First-principles data

At the GAM level, Cs2GeClBr3 (Immm) shows a calculated lowest direct bandgap of 1.742 eV.
At the BEEF-vdW level, Co1 Mn3 (P4̄m2) (remark: doubtful: it includes the strain energy of another functional's geometry) shows a ΔHf of 0.06 eV atom⁻¹.
According to PET-OMat-S (machine-learned potential), Ge5 Ni4 Ti1 (P4/mmm) has a volume per atom of 13.7 Å³ per atom.
At the HSE06 level, Hg2 Pb1 S3 (P3m1) shows a calculated lowest direct bandgap of 1.297 eV.
According to WC, Hf2Zr3N4 (P-3m1) (remark: doubtful) has a density of states within about 0.2 eV of the Fermi energy of 0.446 states/eV per atom.
According to r²SCAN, SiO2 (Cc) (+1.5% shear strain between [010] and [001]) (remark: doubtful) has an orientationally averaged effective hole mass (harmonic average) of 2.396 mₑ.
According to r²SCAN, Cu3 Nb2 Ni1 (P6₃/mmc) has a density of states within about 0.4 eV of the Fermi energy of 0.963 states/eV per atom.
According to r²SCAN, Ir3Pt5 (P4/mmm) has a calculated bandgap energy of 0.00 eV.
According to r²SCAN, Mn₂B₂Al MAB phase has a density of states within about 0.2 eV of the Fermi energy of 0.319 states/eV per atom, a spin polarization near the Fermi level of 52.95 % and a largest local magnetic moment (spin contribution) of 0.513 μB. When it is measured, the ordered moment is 0.71 μB (for Mn, 1.6 K, neutron powder diffraction).
According to PBEsol, C7 Si1 (P4̄m2) has a ΔHf of 0.30 eV atom⁻¹.
At the PBEsol level, omega-phase titanium ([0001] axis strained uniaxially by +0.5%) (remark: doubtful: the average over energy may be far from the value at the Fermi level itself, and can even change the other way) shows a density of states within about 0.2 eV of the Fermi energy of 0.999 states/eV per atom.
According to r²SCAN+SOC, Co1 Pt1 W2 (Pmmm) has a density of states within about 0.2 eV of the Fermi energy of 0.602 states/eV per atom, a largest local magnetic moment (spin contribution) of 1.257 μB and a max. abs. orbital moment on a single atom of 0.049 μB.